| Formula | Symmetry | Case | Functional | Remark | Result | measured |
|---|---|---|---|---|---|---|
| ordered GeAs0.5P0.5 | - | 2D sheet | GGA-PBE | doubtful | electron affinity 3.85 eV | - |
| RuNiSi2 | P4/mmm | - | GGA-PBE | - | elastic constant C13 165.4 GPa; elastic constant C33 328.1 GPa; elastic constant C44 74.86 GPa; Poisson's ratio (Hill average) 0.353; longitudinal speed of sound in a polycrystal 6.447 km/s; transverse speed of sound in a polycrystal 3.071 km/s | - |
| Li4SrSe2I2 | P4/mmm | - | GGA-PBEsol | - | elastic Debye temperature 191.9 K | - |
| ordered Ge0.25Si0.75 | P3m1 | biaxial ε_∥ = -2.4%, (0001) plane | GFN1-xTB (tight binding) | doubtful: the gap is so narrow that the bands may be inverted | electron effective mass 0.43 m_e | - |
| ordered WS1.25Se0.75 | P3m1 | biaxial ε_∥ = -3%, (0001) plane | MACE-MPA-0+D3(BJ) (machine-learned potential) | - | energy relative to the unstrained cell 29.26 meV/atom; mean in-plane stress, positive in tension -9.051 GPa | - |
| CoCrCl6 | - | 2D sheet, +2% uniaxial strain along the shortest lattice vector | DFT-LDA | - | largest spin moment on one atom 2.681 μB | - |
| ordered In0.5Ga1.5O3 | Cm | uniaxially strained by -3% along [100] | GLLB-SC | - | electron effective mass 0.27 m_e | - |
| RuNbO4 | Cmmm | - | r2SCAN meta-GGA | - | density of states within about 0.2 eV of the Fermi level 0.367 states/eV per atom; spin polarisation near the Fermi level -68.73 %; largest spin moment on one atom 0.983 μB | - |
| Ni4CdGe | P-6m2 | - | WC | - | volume 12.5 Å³/atom | - |
| BaMnAsCl | Cm | biaxial ε_∥ = +1.2%, (001) plane | HSE06 hybrid DFT | - | magnetic moment 0.00 μB/atom | - |
| B1 barium monotelluride | - | uniaxially strained by -1.5% along [111] | PET-OMat-S (machine-learned potential) | - | volume 44.3 Å³/atom | unstrained BaTe (Fm-3m): volume 42.62 Å³/atom (diffraction) |
| lead hafnium oxide | Amm2 | - | r2SCAN meta-GGA | doubtful: it includes the strain energy of another functional's geometry | energy relative to the Pm-3m structure -36.78 meV/atom | - |
| cobalt disilicide | Fm-3m | lattice fixed to that of RuSi2 | GGA-PBE | - | magnetic moment 0.00 μB/atom | - |
| Zr3NbN4 | Cmmm | - | revPBE | - | density of states within about 0.2 eV of the Fermi level 0.377 states/eV per atom | - |
| hexagonal close-packed yttrium | - | at 2 GPa | WC | - | density of states within about 0.2 eV of the Fermi level 1.951 states/eV per atom; mean Fermi velocity 2.581 10⁵ m/s | - |
| Al3InN4 | Cm | -0.75% uniaxial strain along [010] | GGA-PBEsol | doubtful | hole mass (harmonic mean over directions) 0.763 m_e | - |
| BaSiN2 | Cmce | - | PET-OMAD-S (machine-learned potential) | - | volume 15.0 Å³/atom | volume 15.09 Å³/atom (150 K, diffraction) |
| ordered Sc0.5In0.5N | P4/mmm | uniaxially strained by -1% along [110] | r²SCAN0 | - | theoretical smallest direct gap 3.035 eV | - |
| GeSiS2Se2 | C2 | -0.5% uniaxial strain along [001] | mBJ | - | theoretical band gap 2.25 eV | - |
| skutterudite LaOs4P12 | - | - | GGA-PBE | - | formation energy -0.64 eV/atom | - |
| ordered Sc0.8In0.2N | Immm | biaxial ε_∥ = -0.8%, (010) plane | GGA-PBE | - | longest distance from Sc to its first shell of neighbours 2.287 Å; strain normal to the (010) plane 0.552 % | - |
| ordered In0.5Al0.5Sb | R3m | strained +4.5% in shear between [11-20] and [0001] | PET-OMat-S (machine-learned potential) | - | energy relative to the unstrained cell 4.109 meV/atom; shear stress 0.875 GPa | - |
| PbS2O5 | P2_1/c | biaxial ε_∥ = +2%, (001) plane | GGA-PBEsol | - | longest distance from Pb to its first shell of neighbours 3.242 Å; strain normal to the (001) plane -0.068 % | - |
| CuNbO3 | R-3c | biaxial ε_∥ = +1%, (0001) plane | GGA-PBE | doubtful | mean in-plane stress, positive in tension 2.939 GPa | - |